crystal; symmetry; theory; volume [Å³/atom]; lab value
ZrSiO4; P-4m2; DFT (PBEsol); 10.0; ZrSiO4 (I41/amd): volume = 10.90 Å³/atom (diffraction)
MoPdGe; P4/nmm; PW91; 16.3; -